Calculated properties

orthorhombic ScZn₂ [Imma], lattice parameters set to TmZn₂ values
functional: PBEsol
density of states within about 0.4 eV of the Fermi level: 0.752 states/eV per atom
highest zone-centre vibration of the computed cell: 196.1 cm⁻¹

monoclinic indium monoselenide (InSe) [C2/m]
functional: optB88-vdW
volume: 30.2 Å³ per atom

AlPS2Se2 [P1]
functional: PBEsol
lowest optical phonon at the zone centre (negative if imaginary): 69.71 cm⁻¹
mean electronic relative permittivity: 6.334
long-wavelength refractive index (mean over directions): 2.517

CaAg4P2 [R-3m]
functional: r2SCAN
remark: without LO-TO splitting
highest zone-center phonon frequency: 223 cm⁻¹

rhombohedral Pb₃Cd₂S₃Te₂ [R3m]
functional: LDA
theoretical smallest direct gap: 0.776 eV

tetragonal TiCoAgCu [P4mm], 4 GPa
functional: HSE06
theoretical band gap: 0.00 eV

tetragonal CoPt₂Pd [P4/mmm]
functional: HSE06
transverse speed of sound in a polycrystal: 2.181 km/s
elastic Debye temperature: 298.4 K

AuYO2 [P63/mmc]
functional: r2SCAN
density: 9.190 g/cm³
mean distance to the nearest neighbour: 2.361 Å
lattice constant a: 3.492 Å
lattice constant c: 10.88 Å
mean distance from the Au site to its 6 nearest neighbours: 2.613 Å

enargite-type copper thiophosphate, +1.6% biaxial (001) strain at constant perpendicular cell length
functional: B3PW91
theoretical band gap: 2.56 eV

monoclinic Na₂NiZnO₄ [P2/m], uniaxial strain ε = +1.2% along [100]
functional: PET-MAD-S 1.6 (machine-learned potential)
volume: 10.1 Å³ per atom

Ga2Al4P3N3 [P3m1]
functional: PBEsol
bulk modulus: 118 GPa

monoclinic Cd₅HgS₄Se₂ [C2]
functional: HSE06+D3(BJ)
mean electron effective mass: 0.16 electron masses

Al4Sb3As [R-3m], at 6 GPa
functional: HSEsol
remark: without LO-TO splitting
highest zone-center phonon frequency: 320 cm⁻¹

tetragonal Ga₂SbS₄ [I4/m]
functional: GAM
density of states within about 0.2 eV of the Fermi level: 0.711 states/eV per atom

CuAg4Sn [C2/m]
functional: HSEsol
theoretical band gap: 0.00 eV

cubic W₃Ta [Pm3̄n]
functional: PBEsol
resistivity at 300 K: 40.2 μΩ cm

ScTi2B4 [Immm]
functional: PBEsol
density of states within about 0.2 eV of the Fermi level: 0.463 states/eV per atom

monoclinic InAg₂Bi [Pm], 8 GPa
functional: PBEsol
density of states within about 0.2 eV of the Fermi level: 0.325 states/eV per atom
mean Fermi velocity: 8.782 10⁵ m/s

rhombohedral GeSb₂STe₃ [R3m]
functional: mBEEF
remark: doubtful: it includes the strain energy of another functional's geometry
formation energy: -0.09 eV per atom

rhombohedral BaSr₂W₂O₉ [R3m]
functional: SOGGA11
mean electronic relative permittivity: 4.552
long-wavelength refractive index (mean over directions): 2.134
birefringence (extraordinary less ordinary index): -0.130

cubic MgHg₃Te₄ [P4̄3m]
functional: WC
volume: 34.6 Å³ per atom

orthorhombic Y₂AlSi₂ [Immm], -0.5% isotropic strain within the (001) plane
functional: r2SCAN
lattice constant a: 4.057 Å
lattice constant b: 5.682 Å
lattice constant c: 8.775 Å
density: 4.285 g/cm³
mean distance to the nearest neighbour: 2.677 Å
shortest distance from Si to its first shell of neighbours: 2.394 Å
measured: Y2AlSi2 (Immm): a = 4.05, b = 5.748, c = 8.663 Å (diffraction, on the paper's own axes)

RbKF2 [R-3m]
functional: HSE06
volume: 21.2 Å³ per atom

LaYO2H2 [P-4m2], 1 + 1 superlattice
functional: SevenNet-0 (machine-learned potential)
bulk modulus: 121 GPa